Simulation summary

Compound, Symmetry, Case, Functional, Result, lab value
Ca3TiCBi2, "P-6m2, hexagonal", -, DFT (PBE), cell volume per atom 26.2 A^3/atom, -
ordered Ge0.75Si0.25, "P-4m2, tetragonal", -, DFT-LDA, cell volume per atom 21.2 A^3/atom, -
HfGe2SiO8, "Immm, orthorhombic", -, DFT (PBE), cell volume per atom 10.2 A^3/atom, -
Cu2AgNi, "I-4m2, tetragonal", [110] axis strained uniaxially by -1.2%, r2SCAN meta-GGA, electronic density of states near the Fermi level (within about 0.2 eV) 0.448 states/eV per atom; ⟨vF⟩ 6.132 10⁵ m/s; E(ε) − E(0) 0.874 meV atom⁻¹; tension-positive uniaxial stress -1.770 GPa, -
Cu3Au-type Ag3Au, -, -, AM05, electronic density of states near the Fermi level (within about 0.2 eV) 0.262 states/eV per atom, -
rutile NiF2, P42/mnm, +0.8% biaxial strain in the (001) plane, DFT (PBE), conduction-band effective mass 2.15 m_e, -
TaSe2, P63/mmc, on the lattice of TaS2, PBE+D3(BJ), electronic density of states near the Fermi level (within about 0.2 eV) 0.825 states/eV per atom, -
β-Si3N4, P63/m, +2% biaxial strain in the (10-10) plane, PET-OMat-S+D3(BJ) (machine-learned potential), cell volume per atom 10.7 A^3/atom, "unstrained Si3N4 (P63/m): volume 10.39 Å³/atom (150 K, diffraction)"